Computed values

Crystal & Space group & Case & experiment & Functional & Remark & Result \\
\hline
B2 ScCd & Pm-3m & - & - & r²SCAN & - & computed energy gap 0.00 eV \\
AsSb₃Te₃ & R3m & (0001) slab & - & r²SCAN & - & specific surface energy 0.08 J m⁻² \\
LiWO3 & R3c & - & - & r²SCAN & - & total magnetic moment per atom 0.00 Bohr magnetons per atom \\
BaAgP & P63/mmc & (10-12) surface & - & r²SCAN & - & specific surface energy 0.65 J m⁻² \\
Hf₂Ni & I4/mcm & (301) slab, spin-restricted & - & r²SCAN & - & specific surface energy 2.20 J m⁻² \\
Ca₂GaS₅Sb & Pnma & - & - & DD-r2SCANH with spin-orbit coupling & - & lowest direct band-to-band transition energy minus band gap in DD-r2SCANH 0.12 eV \\
ZrSeS & P21/m & - & - & r2SCAN+rVV10 & - & bulk modulus B 34 GPa \\
Hf₃OZn & Cmcm & - & - & the RPA on the volume (on r2SCAN's orbitals) & - & volume in the random-phase approximation 16.04 Å³/atom \\
AlGeMn & Fdd2 & (110) slab & - & r²SCAN & - & work function 4.28 eV \\
Co₂InZr₂ & P4/mbm & - & - & r²SCAN & - & formation energy -0.35 eV/atom \\
Cd₃Te₄Zn & I4̄2m & - & - & HSE06+D3 & - & total magnetic moment per atom 0.00 Bohr magnetons per atom \\
S₄SnZn₂ & I4̄2m & - & - & the Wannier-Mott model (on r2SCAN's masses and permittivity) & by the Wannier-Mott model & S1 exciton binding energy on the G₀W₀ band structure 0.0804 eV \\
Ruddlesden-Popper Ba₃S₇Zr₂ & I4/mmm & - & volume = 26.55 Å³/atom (295 K, diffraction) & r²SCAN & - & volume 26.9 Å³/atom \\
Co₂NbNi & R3̄m & - & - & PBEsol+DMFT at 600 K with a fixed double counting & - & magnetic-ion share of the DMFT DOS at the gap edge where that share is smaller (0 if gapless or if a wide band sets the gap) 0.00 % \\
Al₂CaS₂Se₂ & Cccm & - & - & diffusion Monte Carlo on cohesion (with LDA's fixed nodes, against r2SCAN) & - & DMC correction to the cohesive energy 0.01 eV/atom \\
FeGe₃V₁₂ & Pmmm & - & - & r²SCAN & - & total magnetic moment per atom 0.04 Bohr magnetons per atom \\